hybrid DFT (HSE06) run on B8 magnesium telluride, uniaxial [11-20] strain of +2% finished: calculated lowest direct bandgap = 2.598 eV, orientationally averaged effective hole mass (harmonic average) = 0.304 m_0, E_strain = 2.019 meV/atom, uniaxial stress (tension positive) = 1.182 GPa; vs measured: unstrained MgTe (F-43m): band gap 3.6 eV
BEEF-vdW run on Cd4Zn4Se7Te (P3m1), +4.5% shear strain between [11-20] and [0001] (remark: doubtful: the gap is so narrow that the bands may be crossed or inverted) finished: calculated lowest direct bandgap = 0.025 eV
r²SCAN-L run on BaBi2Al2O7 (R32), -1% uniaxial strain along [0001] finished: calculated lowest direct bandgap = 3.507 eV
HSE06+D3 run on CH4N2Se (No. 26), +5.4% shear deformation between [100] and [001] finished: calculated lowest direct bandgap = 4.044 eV, orientationally averaged effective hole mass (harmonic average) = 1.128 m_0, E_strain = 0.055 meV/atom, shear component of the stress tensor = 0.033 GPa
MGGAC run on MgHg2ZnTe4 (P-4m2), on the lattice of CdHg2ZnTe4 finished: calculated lowest direct bandgap = 1.568 eV
DD-PBE0 run on NaH3NBr (No. 4) finished: calculated lowest direct bandgap = 7.463 eV
hybrid DFT (HSE06) run on Be2Cd3SSe4 (No. 119) finished: calculated lowest direct bandgap = 2.003 eV
HSE06+D3 run on C6H6IP (No. 11), uniaxial [010] strain of -2.4% finished: calculated lowest direct bandgap = 3.898 eV
hybrid DFT (HSE06) run on TlAt (Fm-3m) finished: calculated lowest direct bandgap = 2.285 eV, orientationally averaged effective hole mass (harmonic average) = 0.344 m_0, shear modulus (VRH average) = 5.88 GPa, VRH-averaged elastic modulus E = 15.41 GPa, elastic constant C11 = 32.82 GPa, elastic constant C12 = 3.84 GPa
DD-RSH-CAM run on CuC2N3 (copper(I) dicyanamide) (No. 63), +1.2% shear deformation between [001] and [100] finished: calculated lowest direct bandgap = 4.907 eV, median optical excitation energy = 8.485 eV
ωB97X run on CO2 (C2/m) finished: calculated lowest direct bandgap = 13.79 eV
HSE06+D3 run on C4H10 (No. 14), at 2 gigapascals finished: calculated lowest direct bandgap = 8.939 eV